Simulation summary

rhombohedral tin ditelluride (SnTe2) [R-3m] was studied in LDA, where its mean atomic volume equals 30 Å³/atom.

Within GW (G₀W₀@HSE06), orthorhombic CsK2Br3 [Immm] (under 6 GPa) is found to have a calculated band gap of 7.4 eV.

Fr2Li3I4Br [C2/m] was studied in r2SCAN+D3(BJ)-ATM, where its E_f equals -1.8 eV atom⁻¹.

Within LDA, tetragonal Pd4GeSi [P4/mmm] is found to have an E_f of -0.6 eV atom⁻¹.

When Nb2O5 (H, P2/m) is measured, the highest zone-centre phonon is 995 cm⁻¹ (298 K). orthorhombic niobium(V) oxide (Nb2O5) [Fdd2] was studied in r²SCAN (remark: doubtful: it relaxed to a cell whose proportions differ from the given one's by over 8%; without LO-TO splitting), where its ω_max(Γ) equals 1000 cm-1.

Within r2SCAN+D3(BJ), scheelite-type scandium vanadate is found to have a low-frequency dielectric constant of 21.

Within PBEsol, tetragonal Ti4AuAg [P4/mmm] is found to have an E_f of -0.2 eV atom⁻¹.

rhombohedral MgHg3SeTe3 [R3m] ((0001) in-plane biaxial strain of +1.6%) was studied in PBEsol, where its strain energy per atom equals 3.687 meV/atom and its mean biaxial stress (tension positive) equals 1.112 GPa.

Within PET-OMAD-S (machine-learned potential), Ti2W3 [R-3m] is found to have an E_f of -0.1 eV atom⁻¹.

tetragonal Cs2MoOF5 [I4mm] ((001) in-plane biaxial strain of -1.2%) was studied in HSE06, where its min. optical phonon freq. at Γ (imag. as negative) equals 30.06 cm-1.

In experiments on MgZnO2 (alloy, P63mc), the band gap is 4.5 eV (film). Within LMBJ, trigonal MgZnO2 [P-3m1] (+1% [0001] uniaxial strain) is found to have a calculated direct band gap of 3.888 eV.

Within PBEsol, Y2GaAl [P4/mmm] is found to have a min. optical phonon freq. at Γ (imag. as negative) of 111.5 cm-1, a phonon-limited in-plane resistivity ρab at 300 K of 20.76 micro-ohm cm, a c-axis resistivity due to electron-phonon scattering at 300 K of 21.00 micro-ohm cm, an electron-phonon coupling constant λ of 0.233 and an average distance an electron travels between collisions at 300 K of 10.94 nm.

PbMnF6 [R-3] was studied in r²SCAN, where its calculated band gap equals 2.9 eV.

Within PBEsol, Cd4Hg2S4TeSe [P1] (remark: doubtful: it relaxed to a cell whose proportions differ from the given one's by over 8%) is found to have a B0 of 55 GPa.

Within RPA@r2SCAN, cubic RhNiAs [F-43m] (remark: doubtful: it includes the strain energy of another functional's geometry) is found to have an E_f of -0.3 eV atom⁻¹.

Within rVV10, SnZr2S2Se4 [C2] is found to have a min. optical phonon freq. at Γ (imag. as negative) of 34.38 cm-1.